hexagonal tungsten disilicide in P6₂22, +2.4% biaxial strain parallel to (0001) by PBE (remark: without LO-TO splitting) -> highest zone-center phonon frequency 411 cm-1; vs lab value: WSi2 (I4/mmm): highest zone-centre phonon 450 cm⁻¹ (film, Raman scattering)
Zn₃SeTe₂ in C222 by PBEsol -> volume 26 Å³/atom
MnWO4 in P2/c, spins ferromagnetic by PBE -> largest spin moment on one atom 4.230 μB; vs lab value: MnWO4 (P2/c): ordered moment 4.42 μB (for Mn)
KLaTe₂ in R3̄m by PBEsol (remark: without LO-TO splitting) -> highest zone-center phonon frequency 147 cm-1
wurtzite zinc selenide by SevenNet-0 (machine-learned potential) -> shear modulus (Hill average) 22.65 GPa, Young's modulus (Hill average) 60.08 GPa, elastic constant C11 88.97 GPa, elastic constant C12 46.46 GPa, elastic constant C13 35.77 GPa, elastic constant C33 104.2 GPa; vs lab value: ZnSe (F-43m): shear modulus 29 GPa (polycrystal, 298 K), Young's modulus 67 GPa (polycrystal, standard CVD)
Pt₂Ga₃Sn in R3m by PET-MAD-S 1.6 (machine-learned potential) (remark: without LO-TO splitting) -> highest zone-center phonon frequency 178 cm-1
Sr₂RuSnO₆ in I4/m, +1.6% uniaxial deformation along [001] by PBE -> density of states within about 0.2 eV of the Fermi level 0.486 states/eV per atom, spin polarisation near the Fermi level -99.52 %, largest spin moment on one atom 1.410 μB, energy relative to the unstrained cell 2.357 meV/atom, uniaxial stress, positive in tension 3.013 GPa
zinc-blende ZnS in F4̄3m, +2.4% [111] uniaxial strain, lateral dimensions fixed by HSE06 -> computed band gap 3.0 eV; vs lab value: unstrained ZnS (cubic, F-43m): band gap 3.8 eV (single crystal)